Calculated properties

r2SCAN meta-GGA gives Sr2TiO4 (Pbam, no. 55) a mean atomic volume of 13.8 Å3/atom. Experiment gives Sr2TiO4 (I4/mmm) a volume of 13.58 Å³/atom (diffraction).
r²SCAN+rVV10 gives Bi13O20 (I23, no. 197) a mean atomic volume of 16.3 Å3/atom. Measurements on it find a volume of 16.32 Å³/atom (diffraction).
r2SCAN meta-GGA predicts that catangasite (Ca3Ga3TaSi2O14) has a mean atomic volume of 12.3 Å3/atom. Experiment gives Ca3Ga3TaSi2O14 (P321) a volume of 12.35 Å³/atom (diffraction).
r²SCAN+rVV10 predicts that Sc5SbTe4 (I4/m, no. 87) has a mean atomic volume of 25.2 Å3/atom.
r²SCAN+rVV10 gives PbSn2As2 (R-3m, no. 166) a mean atomic volume of 26.3 Å3/atom.
r2SCAN meta-GGA predicts that Cs3Ag3Bi2 (R-3m) has a mean atomic volume of 39.0 Å3/atom.
r2SCAN meta-GGA gives Tm3Mg2Al (P-3m1, no. 164) a mean atomic volume of 24.6 Å3/atom.
rev-vdW-DF2 gives Sb8O(NO3)(PO4)7 (Cm, no. 8) a mean atomic volume of 13.8 Å3/atom.